Computed values

compound; space group; system; method; remark; volume [Å^3/atom]; lab value
ZrHf4N5; R-3m; ε_biax = +1% in the (010) plane; PET-OMAD-S (machine-learned potential); -; 11.6; -
protoenstatite (magnesium metasilicate); -; -; LDA; -; 10.5; volume 11.19 Å³/atom (diffraction)
NiPdGeSi; Pm; ε_biax = +1.5% in the (001) plane; SevenNet-0 (machine-learned potential); doubtful: it relaxed to a cell whose proportions differ from the given one's by over 8%; 14.4; -
YGdAs2; R-3m; -; PBE; -; 25.2; -